Simulation summary

When a neutral P antisite on the Al site (next to 4 As) in orthorhombic InAl$_{3}$PAs$_{3}$ [Amm2] (32-atom cell) is calculated with GGA-PBEsol, the calculated widest band gap in the vicinity of the Fermi level is 0.292 eV and the calculated E$_{gap}$ (HOMO-LUMO) is 0.000 eV.
We ran GGA-PBE on a (100) slab of Mo$_{5}$Nb (about 8 Å thick ({111} on the underlying cubic axes), with W for the outermost Mo) and found that its avg. NN distance r$_{NN}$ is 2.582 Å, its thickness d from the bottommost to the topmost atom is 6.737 Å and its first-neighbor distance from a substitutional site to the film's host atoms is 2.456 Å.
When a (010)-oriented surface of lautite (CuAsS) (3.8 Å film) is calculated with DFT-LDA, the electron work function is 5.09 eV.
When rhombohedral In$_{2}$AlScO$_{6}$ [R3] is calculated with GGA-PBEsol, the excess enthalpy over a mechanical mixture of R3 ScIn$_{3}$O$_{6}$ and R3 ScAl$_{3}$O$_{6}$ is 20.70 meV atom⁻¹.
When a nanosheet of CdI2-type magnesium bromide [P$\bar{3}$m1] (1 layer) is calculated with PET-OMAD-S+D3(BJ) (machine-learned potential), the formation energy from the elements is -1.69 eV per atom.
When Nb substituting for Hf in HfZrGeTiO8 [I-4] (1 in 4) is calculated with GGA-PBE, the total spin moment m$_{s}$ of the cell is 0.998 μB and the largest on-site spin moment is 0.815 μB.
When rhombohedral Bi$_{2}$Te$_{3}$ (bismuth(III) telluride) [R$\bar{3}$m] is calculated with PBEsol+D3(BJ), the calculated direct band gap is 0.193 eV. Experimentally, it has a smallest direct gap of 0.18 eV.
We ran MACE-MPA-0 (machine-learned potential) on rhombohedral AlAuLi$_{2}$As$_{2}$ [R3m] and found that its volume is 18.8 A^3/atom.
We ran WC on hcp scandium [P6$_{3}$/mmc] and found that its calculated E$_{g}$ is 0.00 eV. Experiment gives it a band gap of 0 eV (a metal, no gap).
When tetragonal RbCsCl$_{2}$ [P4/mmm] is calculated with DFT-LDA, the volume is 29.3 A^3/atom.
When the (10$\bar{1}$0) hexagonal gallium(III) phosphide surface (13.3 Å film) is calculated with PBEsol+SOC, the calculated direct band gap is 1.433 eV. Measurements on GaP (P63mc) find a band gap of 2.19 eV (nanostructure, film, 10 K, photoluminescence excitation).
We ran optB86b-vdW on Ag6GaSn [P-6m2] and found that its density of states within about 0.4 eV of the Fermi energy is 0.306 states/eV per atom.